δ′-NbN in P63/mmc, -3% biaxial strain in the (10-10) plane by GGA-PBEsol (remark: without LO-TO splitting) -> highest phonon wavenumber at q = 0 (without LO–TO splitting) 718 cm^-1
rhombohedral BaTiO3, ε_biax = +4.5% in the (0001) plane by rigid-ion Morse (force field) (remark: doubtful) -> average volume per atom 13.7 Å3/atom [measured: unstrained BaTiO3 (R3m): volume 12.84 Å³/atom (diffraction)]
GdCo3B2 in No. 191, +1.5% uniaxial strain parallel to [0001] by LDA (VWN) -> net magnetic moment μ 1.16 μ_B/atom [measured: unstrained GdCo3B2 (P6/mmm): saturation moment per atom 1.07 μB]
Ge5C in P-62m by LDA -> density of states within about 0.4 eV of the Fermi energy 0.050 states/eV per atom
3R-MoS2 in R3m, +1.5% biaxial strain in the (0001) plane, other dimensions held by SevenNet-l3i5+D3(BJ) (machine-learned potential) -> lowest zone-centre optic mode frequency (negative when imaginary) 247.2 cm^-1
hexagonal GaTe in No. 194 by HSE06+D3(BJ) -> calculated band gap 0.73 eV [measured: GaTe (P63/mmc): smallest direct gap 1.45 eV (film, optical transmission)]
Cu2O in No. 224 by PBE+D3(BJ) -> Poisson's ratio from the Hill-averaged bulk and shear moduli 0.479, aggregate compressional wave velocity VP 4.503 km s⁻¹, transverse sound velocity vt of the polycrystalline aggregate 0.900 km s⁻¹, Debye temperature from elastic constants 129.9 K [measured: Poisson's ratio 0.455 (Cu2O type, Hill average from single-crystal elastic constants, ultrasonic pulse), longitudinal speed of sound 4.5 km/s (single crystal), Debye temperature 187.8 K (cubic, single crystal, 293 K, from elastic constants, from Hill average of single-crystal elastic constants, ultrasonic pulse)]
Zn5Se4Te in No. 119 by r²SCAN -> average electron effective mass 0.12 m₀
CO2 in No. 180 by r²SCAN -> mass per unit volume 3.017 g/cm3, avg. NN distance rNN 1.387 Å, a-axis lattice constant 4.255 Å, unit-cell edge length c 4.635 Å, smallest separation between any carbon atom and another atom 1.387 Å [measured: CO2 (dry ice, Pa-3): density 1560 kg/m³]
Ir11Ni in No. 187, external pressure of 4 GPa by GGA-PBE -> average volume per atom 14.1 Å3/atom
ZnO in F-43m by GGA-PBEsol -> a-axis lattice constant 4.559 Å, mass per unit volume 5.706 g/cm3, avg. NN distance rNN 1.974 Å [measured: a = 4.463 Å (zinc blende); ZnO (zincite, P63mc): density 5.675 g/cm³ (at STP)]
HfTi3Si4 in Pmma by MACE-MPA-0 (machine-learned potential) (remark: doubtful: it relaxed to a cell whose proportions differ from the given one's by over 8%) -> average volume per atom 15.4 Å3/atom
Ca2BiTaO6 in No. 25 by LDA -> calculated band gap 1.49 eV
YAlS3 in No. 74 by GGA-PBEsol -> average volume per atom 19.4 Å3/atom
HfSiTe in No. 129 by PBE+D3(BJ) -> average volume per atom 20.8 Å3/atom [measured: volume 21.84 Å³/atom (diffraction)]
LaAl2 in No. 227, fixed ScAl2 cell by PET-OMat-S (machine-learned potential) (remark: without LO-TO splitting) -> highest phonon wavenumber at q = 0 (without LO–TO splitting) 455 cm^-1
In2GaP3 in No. 44 by vdW-DF2 (remark: doubtful: the gap is so narrow that the bands may be crossed or inverted) -> calculated smallest valence-to-conduction band gap at the same k-point 0.027 eV
NaLiC2 in C2/c by HSE06@PBE -> calculated smallest valence-to-conduction band gap at the same k-point 4.778 eV
Cs2PdI6 in No. 225 by r²SCAN -> lowest zone-centre optic mode frequency (negative when imaginary) 24.21 cm^-1
TiO2 in No. 136, fixed SnO2 cell by MACE-MPA-0 (machine-learned potential) -> C44 66.52 GPa, Poisson's ratio from the Hill-averaged bulk and shear moduli 0.200, aggregate compressional wave velocity VP 6.954 km s⁻¹, transverse sound velocity vt of the polycrystalline aggregate 4.259 km s⁻¹, Debye temperature from elastic constants 602.6 K [measured: unstrained TiO2 (P42/mnm): longitudinal speed of sound 9.26 km/s (Voigt-Reuss-Hill average of measured elastic constants); unstrained TiO2 (rutile, P42/mnm): C44 124.43 GPa (single crystal, 298 K), Poisson's ratio 0.27 (ceramic, fully dense), transverse speed of sound 5.14 km/s (polycrystal, Hill average from single-crystal data), Debye temperature 760 K]
InGaAl2P4 in No. 160 by GGA-PBEsol -> lowest zone-centre optic mode frequency (negative when imaginary) 51.41 cm^-1
In3AlN4 in No. 6, ε_biax = +1.5% in the (100) plane by r2SCAN+D4 -> orientationally averaged effective hole mass (harmonic average) 0.273 m₀
Pb2Nb2O7 pyrochlore, ε_biax = -2.4% in the (001) plane by GGA-PBE -> average volume per atom 13.9 Å3/atom
CsSnBr3 in No. 221, fixed CsSnI3 cell by PBE+SOC -> calculated band gap 1.03 eV